First-principles data

Crystal & Symmetry & Case & Functional & Remark & Volume per atom [Å³ per atom] & experiment \\
\hline
Sr4Ir4AlGaSi2 & No. 107 & - & HSE06 & - & 24 & - \\
Ag2HgGaF6 & No. 12 & - & HSE06 & doubtful: it relaxed to a cell whose proportions differ from the given one's by over 8% & 15 & - \\
Sc9Ni2Pd & No. 71 & - & PBEsol & - & 20 & - \\
Y2In2GaN5 & No. 166 & -2.25% isotropic strain within the (10-10) plane & PBEsol & - & 12 & - \\
BaRh2As & No. 166 & - & MACE-MPA-0 (machine-learned potential) & - & 23 & - \\
MnCo & No. 51 & - & PBEsol & - & 10 & - \\
BAlAs2 & No. 25 & -1.5% isotropic strain within the (001) plane & SCAN+rVV10 & - & 17 & - \\
beta-TeO3 & - & -1.5% isotropic strain within the (11-20) plane & optB88-vdW & - & 12 & unstrained TeO3 (R-3c): volume 11.27 Å³/atom (diffraction) \\
Mg2TaN3 & No. 36 & - & r2SCAN & - & 13 & - \\
W3MoS3Se5 & P3m1 & at 1.5 GPa & HSE06+D3(BJ) & - & 18 & - \\
Zn5Se4Te & No. 119 & -2% isotropic strain within the (100) plane & r²SCAN+D4 & - & 23 & - \\
Sr2Ca4GeO8 & No. 139 & - & vdW-DF3-opt2 & - & 15 & - \\
Co2Pd5Pt & I4/mmm & - & EAM (force field) & - & 14 & - \\
NaAlPo2 & I4/mcm & - & SCAN+rVV10 & - & 30 & - \\
BaCa3Se4 & No. 123 & - & SG4 & - & 28 & - \\
MgTe & No. 136 & - & SCAN+rVV10 & - & 35 & MgTe (P63mc): volume 33.00 Å³/atom (diffraction) \\
GaAlSeS & P3m1 & -3% biaxial strain in the (0001) plane & LDA & - & 22 & - \\
Mg2ZnO3 & No. 156 & P = 12 GPa & r2SCAN & - & 10 & - \\
InGaSeTe & No. 156 & -1% isotropic strain within the (0001) plane & HSE06+D3 & - & 30 & - \\
Ge2Sn4SiC & Amm2 & +0.8% uniaxial strain along [100] & r²SCAN+D3(BJ)-ATM & - & 25 & - \\
WNi3Zn2 & No. 123 & - & r2SCAN & - & 12 & - \\
spinel GeSi2N4 & - & P = 7.5 GPa & GFN1-xTB (tight binding) & - & 9 & - \\
Ga2AlN2As & No. 156 & - & SOGGA & - & 14 & - \\
TiNiPd2 & No. 123 & - & vdW-DF2 & - & 15 & - \\
LaNi4Ag & F-43m & - & OFR2 & - & 14 & - \\
KLiHgF6 & P312 & - & PET-MAD-S 1.6 (machine-learned potential) & - & 16 & - \\
wurtzite CdSe & No. 186 & +0.8% isotropic strain within the (11-20) plane & PET-OMAD-S (machine-learned potential) & - & 28 & unstrained CdSe (P63mc): volume 28.05 Å³/atom (diffraction) \\
YZr2Ni2 & No. 139 & - & MACE-MPA-0 (machine-learned potential) & doubtful: it relaxed to a cell whose proportions differ from the given one's by over 8% & 20 & - \\
HgIn2Se4 & P-42m & - & r²SCAN+D3(BJ) & - & 29 & HgIn2Se4 (I-4): volume 28.00 Å³/atom (diffraction) \\
Ni2AuIn2 & No. 156 & - & SG4 & - & 17 & - \\
Hg7Se6Te & No. 160 & - & MACE-MPA-0 (machine-learned potential) & - & 32 & - \\
MoWSe4 & P-6m2 & - & GFN1-xTB (tight binding) & doubtful: it relaxed to a cell whose proportions differ from the given one's by over 8% & 19 & - \\